Computed values

hexagonal ordered Na0.5Li0.5O [P63/mmc]; SevenNet-l3i5 (machine-learned potential); frequency of the lowest Γ-point optical mode (negative values denote imaginary frequencies): -31.59 1/cm
fluorite-type CoSi2 [Fm-3m], +3% uniaxial strain along [110]; GFN1-xTB (tight binding); frequency of the lowest Γ-point optical mode (negative values denote imaginary frequencies): 273.8 1/cm
Ru, -1.6% biaxial strain in the (10-10) plane; EAM (force field); frequency of the lowest Γ-point optical mode (negative values denote imaginary frequencies): 126.1 1/cm
cubic Ac2ZnSn [Fm-3m], -0.5% biaxial strain in the (001) plane; r²SCAN; frequency of the lowest Γ-point optical mode (negative values denote imaginary frequencies): 81.25 1/cm
ScIn3N4 [Pm-3m]; GGA-PBEsol; frequency of the lowest Γ-point optical mode (negative values denote imaginary frequencies): 118.2 1/cm
GaAlP2 [P3m1], at 6 GPa; r²SCAN; frequency of the lowest Γ-point optical mode (negative values denote imaginary frequencies): 70.41 1/cm
trigonal ordered Ga0.5Al0.5N [P3m1], -2.25% uniaxial strain along [11-20], other dimensions held; LDA; frequency of the lowest Γ-point optical mode (negative values denote imaginary frequencies): 179.2 1/cm; direction-averaged optical dielectric constant: 4.952; static refractive index n(0) averaged over directions: 2.225 [measured: Ga0.5Al0.5N (alloy, P63mc): electronic permittivity = 4.4 (film, in the basal plane, infrared ellipsometry)]
SiP2O7 [P63/m]; SevenNet-0 (machine-learned potential); frequency of the lowest Γ-point optical mode (negative values denote imaginary frequencies): 89.23 1/cm
trigonal ordered In0.5Sc0.5N [P3m1], at 9 GPa; GGA-PBEsol; frequency of the lowest Γ-point optical mode (negative values denote imaginary frequencies): 166.9 1/cm
ScIn2GaO6 [R3]; GGA-PBEsol; frequency of the lowest Γ-point optical mode (negative values denote imaginary frequencies): 135.8 1/cm
LaMnCu2 [P4/mmm]; PET-OMat-S (machine-learned potential) (remark: not the ground state); frequency of the lowest Γ-point optical mode (negative values denote imaginary frequencies): 81.83 1/cm
trigonal ordered Ge0.75Si0.25 [P-3m1], +1.6% uniaxial strain along [0001], other dimensions held; RPBE; frequency of the lowest Γ-point optical mode (negative values denote imaginary frequencies): 55.57 1/cm